Calculated properties

We ran a learned potential, on slabs that it relaxed and DFT didn't on Ir8Mg3Ge4 (Pm-3m, cubic) and found that its area-weighted surface energy of the Wulff shape (MLIP-relaxed slabs, no DFT relaxation) is 1.98 J/m², its area fraction of the dominant facet family in the Wulff shape (MLIP-relaxed slabs, no DFT relaxation) is 53 %, its equilibrium morphology flatness from MLFF-optimised slabs without DFT re-optimisation is 1, its elongation of the equilibrium crystal shape from slabs relaxed with a machine-learned potential rather than DFT is 1 and its Wulff particle sphericity Ψ (surface slabs relaxed by a machine-learning force field, not DFT) is 0.96.
We ran r2SCAN+rVV10 on Ta4GaSe9 (P3m1, trigonal) and found that its E_f is -0.71 eV per atom.
We ran r2SCAN meta-GGA on AlMgYGeO6 (C2/c, monoclinic) and found that its volume is 11.1 Å³/atom.
When CuIr31 (Pm-3m, cubic) (no spin) is calculated with r2SCAN meta-GGA, the volume is 14.1 Å³/atom.
When NiY3 (Pnma, orthorhombic) is calculated with r2SCAN meta-GGA, the maximum local magnetic moment is 0.08 μB, the net magnetization is 0.08 T, the magnitude of the spin polarization at the Fermi level is 3 % and the lowest energy among non-FM spin configurations, referenced to FM is 7 meV per magnetic atom.
We ran r2SCAN+D4 on BiAsSe3 (P21/c) and found that its crystallographic density D_x is 6.27 g/cc and its decomposition energy ΔE_d (compound minus competing phases) is 42 meV atom⁻¹.
When CuPt2Si (Pnma, orthorhombic) is calculated with r2SCAN meta-GGA, the E_f is -0.46 eV per atom.
In the lab, CaGeO3 (Pnma) shows a shear modulus of 109.5 GPa (ultrasonic interferometry with synchrotron X-rays). When CaGeO3 wollastonite (P-1) is calculated with r2SCAN meta-GGA, the rigidity modulus is 41 GPa and the modulus of elasticity is 107 GPa.
When alpha-Ta2C (P-3m1) is calculated with r2SCAN meta-GGA, the magnetization M is 0.00 Bohr magnetons per atom.
We ran r2SCAN meta-GGA on a (001) slab of Mn6Mo2Si2B3 (Pmmn, orthorhombic) and found that its N2 adsorption energy ΔE_ads in the molecular state from r2SCAN is -1.11 eV.
When Mg3Sc2Si3 (P63/mcm, hexagonal) is calculated with r2SCAN meta-GGA, the volume is 19.8 Å³/atom.
When interstitial He in NaIrSi2 (Cmcm) is calculated with r2SCAN meta-GGA (remark: in a cell of 16 atoms), the binding energy for single-He insertion is -0.96 eV and the relaxation volume of one He interstitial is 17.5 Å3.
We ran r2SCAN meta-GGA on tristrontium tungstate (P21/c, monoclinic) and found that its self-trapping energy for holes is 0.92 eV and its self-trapped hole level depth is 2.35 eV.
When a (0001) slab of TiAlO3 (R32, rhombohedral) is calculated with r2SCAN meta-GGA, the surface energy is 1.40 J/m².
We ran HSE06 hybrid DFT on NaLiCaZrF8 (I-4) and found that its E_f is -3.67 eV per atom.
When delafossite palladium cobaltate is calculated with r2SCAN meta-GGA, the E_f is -1.07 eV per atom.
When the (010) surface of RhTa7Nb7ReO40 (Cm) is calculated with r2SCAN meta-GGA, the surface energy is 1.14 J/m².
We ran r2SCAN meta-GGA on PbTlHf5B8 (P3m1, trigonal) and found that its bulk modulus K is 138 GPa.
When TiMn2Ge (Fm-3m, cubic) is calculated with r2SCAN meta-GGA, the magnetization M is 1.20 Bohr magnetons per atom.
When Ac3KGeTe3 (P21/m, monoclinic) is calculated with r2SCAN+rVV10, the rigidity modulus is 24 GPa and the modulus of elasticity is 59 GPa.
We ran r2SCAN+rVV10 on TaMoS (P4/nmm) and found that its E_f is -0.57 eV per atom.
We ran r2SCANh on PbBi3Ge5O18As (P1, triclinic) and found that its theoretical energy gap is 3.13 eV.
When CuY2ErO6 (P1, triclinic) is calculated with HSE06 hybrid DFT (remark: 4f levels left out), the theoretical energy gap is 2.23 eV.
When Ti3CoO7 (P-1, triclinic) is calculated with HSE06 hybrid DFT, the theoretical energy gap is 3.15 eV.